First-principles data

Task: estimate the DFT (LDA) result for Rh (rhodium metal) (at 9 GPa).
Answer: volume 12.9 Å3/atom
Experimentally, Rh (Fm-3m) at ambient pressure has a volume of 13.75 Å³/atom (diffraction).

Q: What does DFT-PBE give for PdPtTe2 in P-3m1?
A: The bulk elastic modulus is 103 GPa.

Task: estimate the PBE0@PBE result for Cd6Se5Te in Cm.
Answer: calculated band gap 1.79 eV

Q: What does DFT-PBEsol give for Mn2CoNiAs2 in R3m (at 6 GPa)?
A: The magnetic moment is 1.17 μ_B/atom.

Q: What does DFT-HSE06 give for cubic thallium(I) bromide in Pm-3m?
A: The calculated E_g^dir is 2.721 eV.
In experiments on it, the smallest direct gap is 3.02 eV (CsCl structure, 4.2 K, X6+ to X6-).

Q: What does LDA (VWN) give for MnSn2 in I4/mcm (-2.25% biaxial strain in the (100) plane, other dimensions held)?
A: The magnetic moment is 0.59 μ_B/atom.

Task: estimate the vdW-DF-C09 result for GeTi2O6 in C222.
Answer: volume 18.6 Å3/atom

Task: estimate the PW91 result for ReSeTe in P6_3mc (remark: doubtful: it includes the strain energy of another functional's geometry).
Answer: E_form 0.09 eV atom⁻¹

Task: estimate the DFT-r2SCAN result for LiMn8O13 in R-3.
Answer: magnetic moment 1.41 μ_B/atom

Task: estimate the DFT (LDA) result for hexagonal close-packed zirconium (remark: without LO-TO splitting).
Answer: highest phonon wavenumber at q = 0 (without LO–TO splitting) 172 cm-1

Q: What does DFT-PBE give for InGaAlN3 in P3m1?
A: The hole effective mass (harmonic mean over directions) is 0.527 mₑ.

Q: What does GFN1-xTB (tight binding) give for BP in P-6m2?
A: The volume is 11.0 Å3/atom.
When BP (F-43m) is measured, the volume is 11.68 Å³/atom (diffraction).

Task: estimate the PW91 result for Zn4SnSeTe4 in P4mm.
Answer: electronic DOS in a window of about ±0.2 eV centered on the Fermi energy 0.337 states/eV per atom

Task: estimate the MACE-MPA-0 (machine-learned potential) result for a free-standing 2D crystal of WMoS4.
Answer: average in-plane Young's modulus of the sheet 147.0 N/m

Q: What does DFT-PBE give for Zr10Al3Sb3 in P-62m ((0001) plane strained biaxially by -2.4%)?
A: The electronic DOS in a window of about ±0.4 eV centered on the Fermi energy is 0.664 states/eV per atom, the total energy per atom referenced to zero strain is 22.55 meV per atom and the average in-plane stress (σ_xx + σ_yy)/2 (tensile > 0) is -7.204 GPa.

Task: estimate the DFT-r2SCAN result for InTiCN in R3m (remark: doubtful: it includes the strain energy of another functional's geometry).
Answer: E_form -0.27 eV atom⁻¹

Q: What does DFT-PBEsol give for NbW in Cmmm (remark: without LO-TO splitting)?
A: The highest phonon wavenumber at q = 0 (without LO–TO splitting) is 235 cm-1.

Q: What does HSE06@PBE give for SiO2 (silicon dioxide) in I4/mmm (at 12 GPa)?
A: The calculated band gap is 7.16 eV.
In experiments on SiO2 (amorphous, fused silica) at ambient pressure, the band gap is 8.9 eV.

Q: What does PET-OMAD-S (machine-learned potential) give for HfWSi2 in P4/mmm?
A: The lowest Γ-point phonon frequency excluding acoustic modes (imaginary reported as negative) is 42.20 cm-1.

Task: estimate the PBE+D3(BJ) result for AsSc3SeTe5 in Cm.
Answer: theoretical density 6.331 g cm⁻³, average nearest-neighbor distance ⟨d_NN⟩ 2.828 angstrom, unit-cell parameter a 14.36 angstrom, b-axis length 3.797 angstrom, c-axis lattice parameter 8.922 angstrom and conventional unit cell angle β 90.86 deg

Task: estimate the DFT-r2SCAN result for TlSe-type indium monotelluride (sheared by +2.25% between the [001] and [100] axes).
Answer: calculated band gap 0.19 eV
As measured, unstrained InTe (I4/mcm) has a band gap of 0.22 eV (polycrystal, optical absorption).

Q: What does DFT (LDA) give for Al8As7Sb in Pm (remark: doubtful: it includes the strain energy of another functional's geometry)?
A: The E_form is -0.41 eV atom⁻¹.

Q: What does DFT-PBE give for YScIn2N4 in Pmm2 (ordered, space group Pmm2, 46% unlike pairs)?
A: The unit-cell parameter a is 3.354 angstrom, the b-axis length is 4.750 angstrom, the c-axis lattice parameter is 6.582 angstrom, the theoretical density is 6.643 g cm⁻³ and the average nearest-neighbor distance ⟨d_NN⟩ is 2.319 angstrom.

Task: estimate the PW91 result for a free-standing 2D crystal of BiSbSeTe2 (+1.5% in-plane uniaxial strain perpendicular to the shortest lattice vector).
Answer: m_e* 0.10 mₑ

Q: What does MACE-MPA-0 (machine-learned potential) give for SrBiCuS3 in Cmcm?
A: The volume is 23.4 Å3/atom.

Task: estimate the DFT-r2SCAN result for BaSb2O6 (barium antimonate) in P-31m ((0001) plane strained biaxially by +1.2%).
Answer: calculated E_g^dir 3.635 eV

Q: What does MACE-MPA-0 (machine-learned potential) give for LaScO3 in P3m1?
A: The second-order elastic constant C11 is 152.1 GPa, the second-order elastic constant C12 is 132.8 GPa, the second-order elastic constant C13 is 61.98 GPa, the second-order elastic constant C33 is 117.4 GPa and the second-order elastic constant C44 is 45.24 GPa.

Q: What does DFT-r2SCAN give for Pb3WO5BrCl in Cmcm (-3% biaxial strain in the (010) plane) (remark: doubtful)?
A: The m_e* is 1.49 mₑ.

Task: estimate the GFN1-xTB (tight binding) result for InAlP2 in P-4m2.
Answer: second-order elastic constant C44 36.74 GPa

Q: What does r²SCAN+D4 give for tetragonal lanthanum dicarbide in I4/mmm (at 6 GPa)?
A: The volume is 16.0 Å3/atom.
When LaC2 (I4/mmm) at ambient pressure is measured, the volume is 16.95 Å³/atom (diffraction).

Q: What does DFT-PBEsol give for MgZnSi2O6 in R3 ((10-10) plane strained biaxially by +0.5%)?
A: The total energy per atom referenced to zero strain is 0.437 meV per atom and the average in-plane stress (σ_xx + σ_yy)/2 (tensile > 0) is 1.940 GPa.

Q: What does PBE+D3(BJ) give for TaReS4 in P-3m1 (at 6 GPa)?
A: The electronic DOS in a window of about ±0.4 eV centered on the Fermi energy is 0.685 states/eV per atom.